{"formula": "La₂GeSi", "sg": "Pmc2₁, No. 26", "xc": "rev-vdW-DF2", "mean atomic volume [Å^3/atom]": 25.9}
{"formula": "In₅Ga₂P₅As₂", "sg": "R3m, No. 160", "case": "external pressure of 3 GPa", "xc": "PBEsol", "mean atomic volume [Å^3/atom]": 23.6}
{"formula": "CaAu₂GeS₂Se₂", "sg": "C2, No. 5", "xc": "r²SCAN", "mean atomic volume [Å^3/atom]": 25.7}
{"formula": "WTiS₃Te", "sg": "P3m1, No. 156", "xc": "r2SCAN+D3(BJ)", "mean atomic volume [Å^3/atom]": 20.1}
{"formula": "ZrNbSb", "sg": "I4/mmm, No. 139", "case": "-1% equibiaxial strain in (100)", "xc": "PBEsol", "mean atomic volume [Å^3/atom]": 20.5}
{"formula": "Mg₄CdS₅", "sg": "R3m, No. 160", "xc": "r²SCAN", "mean atomic volume [Å^3/atom]": 23.2}
{"formula": "RbNaS", "sg": "P4/nmm, No. 129", "xc": "r2SCAN+D3(BJ)-ATM", "mean atomic volume [Å^3/atom]": 27.2, "lab value": "volume 27.78 Å³/atom (diffraction)"}
{"formula": "NaAlPo₂", "sg": "I4/mcm, No. 140", "xc": "r2SCAN+D3(BJ)-ATM", "mean atomic volume [Å^3/atom]": 31.0}
{"formula": "L12 NbZn₃", "xc": "HSE06", "mean atomic volume [Å^3/atom]": 15.1, "lab value": "volume 15.22 Å³/atom (diffraction)"}
{"formula": "HgSb₂S₄", "sg": "C2/m, No. 12", "xc": "HSE06", "mean atomic volume [Å^3/atom]": 26.6}
{"formula": "Ga₄PAsSb₂", "sg": "Pmm2, No. 25", "xc": "r²SCAN", "mean atomic volume [Å^3/atom]": 25.0}
{"formula": "Pb₄SSe₂Te", "sg": "P4/mmm, No. 123", "case": "+0.5% equibiaxial strain in (001)", "xc": "GFN1-xTB (tight binding)", "mean atomic volume [Å^3/atom]": 26.7}